Computed values

compound & symmetry & case & measured & theory & remark & result \\
\hline
Zn2In2O5 & R3m & - & - & HSE06 hybrid DFT & - & V/N 12.9 A^3/atom \\
hexagonal Pt$_6$Ge$_2$Si & P-62m, #189 & - & - & DFT (PBEsol) & - & bulk modulus B$_0$ 218 GPa \\
Pb3ZnS2Se2 & R3m & on the lattice of Pb3CdS2Se2 & - & r2SCAN meta-GGA & - & lowest optical-branch frequency at the BZ center (negative for an imaginary mode) -39.06 cm⁻¹ \\
TaGaSeCl4 & C2 & -2% uniaxial strain along [100] & - & GLLB-SC & - & calculated band gap 2.52 eV \\
Cu2InGaSe2S2 & Fmm2 & - & Cu2InGaSe2S2 (alloy, I-42d): band gap 1.56 eV (nanostructure, 295 K, optical absorption) & B1WC & - & calculated band gap 1.01 eV \\
rhombohedral CdSnGe$_2$O$_6$ & R3, #146 & - & - & vdW-DF3-opt2 & doubtful: it relaxed to a cell whose proportions differ from the given one's by over 8% & V/N 12.9 A^3/atom \\
orthorhombic magnesium zinc selenide MgZnSe$_2$ & Pna2$_1$, #33 & - & - & DFT (PBEsol) & - & average high-frequency dielectric constant 5.839; zero-frequency electronic refractive index (directional average) 2.416 \\
tetragonal intermetallic Ta$_3$Mn$_2$Fe & P4/mmm, #123 & - & - & r2SCAN meta-GGA & - & electronic density of states near the Fermi level (within about 0.2 eV) 0.526 states/eV per atom; DOS spin polarization near E$_F$ 58.98 %; G$_{Hill}$ 109.4 GPa; Young's modulus E in the Hill approximation 285.0 GPa; single-crystal elastic constant C11 443.4 GPa; single-crystal elastic constant C12 135.9 GPa \\
InAl2Sn & Fm-3m & - & - & PET-OMAD-S (machine-learned potential) & - & V/N 21.6 A^3/atom \\
monoclinic In$_2$AlGaN$_2$Sb$_2$ & Pm, #6 & - & - & DFT (PBEsol) & - & calculated band gap 0.00 eV \\
rhombohedral niobium gold carbide Nb$_2$AuC & R-3m, #166 & - & - & MACE-MPA-0 (machine-learned potential) & - & G$_{Hill}$ 56.62 GPa; Young's modulus E in the Hill approximation 148.9 GPa; single-crystal elastic constant C11 221.7 GPa; single-crystal elastic constant C12 87.62 GPa; single-crystal elastic constant C13 96.29 GPa; single-crystal elastic constant C33 205.3 GPa \\
hexagonal intermetallic BaPd$_3$Ga$_2$ & P6/mmm, #191 & - & - & r2SCAN meta-GGA & - & calculated band gap 0.00 eV \\
cubic intermetallic TiCo$_2$In & Fm-3m, #225 & - & - & SevenNet-l3i5 (machine-learned potential) & - & ΔE$_f$ -0.30 eV/atom \\
orthorhombic intermetallic Ag$_4$Al$_3$ & Immm, #71 & - & - & AM05 & - & electronic density of states near the Fermi level (within about 0.4 eV) 0.260 states/eV per atom \\
BaSn2I6 & R-3m & - & - & optB88-vdW & - & hole eff. mass (directional harmonic avg.) 1.769 m_0 \\
trigonal ZrNbGeS$_6$ & P3m1, #156 & - & - & rVV10 & - & electronic density of states near the Fermi level (within about 0.2 eV) 0.313 states/eV per atom; G$_{Hill}$ 25.31 GPa; Young's modulus E in the Hill approximation 63.30 GPa; single-crystal elastic constant C11 133.6 GPa; single-crystal elastic constant C12 37.38 GPa; single-crystal elastic constant C13 12.98 GPa \\